Calculated properties

PET-OMat-S (machine-learned potential) gives orthorhombic ordered HfRuSi₀.₅Ge₁.₅ (Amm2, orthorhombic) (remark: without LO-TO splitting) a highest phonon wavenumber at q = 0 (without LO–TO splitting) of 390 1/cm.
SevenNet-0 (machine-learned potential) predicts that Cs3Na6SbAs2O12 (I222) has a V/N of 18.0 A^3/atom.
SCAN gives tetragonal CoPtSi₂Sr₂ (P4̄m2, tetragonal) (+1.6% biaxial (001) strain at constant perpendicular cell length) a mean density of states in a window of roughly ±0.2 eV centred on E_F of 0.543 states/eV per atom.
r²SCAN predicts that SrMgPt4Sn2 (R-3m) has a mean density of states in a window of roughly ±0.2 eV centred on E_F of 0.327 states/eV per atom.
RPA@r2SCAN gives rhombohedral C₃Hf₄O (R3̄m, rhombohedral) a formation energy per atom of -1.47 eV/atom.
r²SCAN gives tetragonal Ge₂LuNi₂ (I4/mmm, tetragonal) a mean density of states in a window of roughly ±0.4 eV centred on E_F of 0.637 states/eV per atom.
r2SCAN+D3(BJ) predicts that monoclinic AuCl₃ (P2₁/c, monoclinic) ((001) in-plane biaxial strain of +1%) (remark: doubtful) has a hole conductivity effective mass (directional harmonic mean) of 2.416 m0.
MGGAC gives monoclinic BiLaRb₂S₄ (P2/m, monoclinic) (under 2 GPa pressure) a calculated band gap of 2.63 eV.
r²SCAN gives monoclinic Ag₂Cu₄In₂Ni (C2/m, monoclinic) a ⟨d⟩ from the Ni site to its 12 NNs of 2.751 Å.
r2SCAN+D4 gives hexagonal Li₃N (P6/mmm, hexagonal) ((0001) in-plane biaxial strain of -1%) a lowest zone-center optical phonon frequency (negative if imaginary) of -73.97 1/cm, a mean high-frequency relative permittivity of 5.114 and a static refractive index n(0) averaged over directions of 2.261. In experiments on unstrained Li3N (P6/mmm), the refractive index is 2.12 (at 589 nm).
GGA-PBEsol gives tetragonal CoSi₂ (I4/mcm, tetragonal) a V/N of 11.9 A^3/atom. Experimentally, CoSi2 (Fm-3m) has a volume of 12.87 Å³/atom (diffraction).
DFT-LDA gives trigonal F₆Na₂Te (P3̄1c, trigonal) a m_e* of 1.72 m0.